At the PET-MAD-S 1.6 (machine-learned potential) level, PbGe in F-43m shows a volume of 32 Å³ per atom.
According to PBE, Si-II (remark: without LO-TO splitting) has a highest zone-center phonon of 327 cm⁻¹. In experiments on Si (diamond, Fd-3m), the highest zone-centre phonon is 519.5 cm⁻¹ (Raman).
At the r2SCAN level, CuCdZn4O6 in Cm (remark: doubtful: it includes the strain energy of another functional's geometry) shows a formation energy of -1.3 eV per atom.
According to PBEsol, BiSbO4 in Cmmm (remark: without LO-TO splitting) has a highest zone-center phonon of 688 cm⁻¹. Measurements on BiSbO4 (C2/c) find a highest zone-centre phonon of 783 cm⁻¹ (powder, Raman).
At the PBEsol level, NbTiSi2 in Cmmm (remark: doubtful) shows a density of states within about 0.2 eV of the Fermi level of 0.519 states/eV per atom.
At the MS2 level, AgNa2N in P4/mmm (remark: doubtful: it includes the strain energy of another functional's geometry) shows a formation energy of 0.3 eV per atom.
According to WC, PdCoOS in R3m has a mean Fermi velocity of 2.898 10⁵ m/s.
At the SevenNet-l3i5 (machine-learned potential) level, NiFe in R-3m shows a formation energy of 0.0 eV per atom.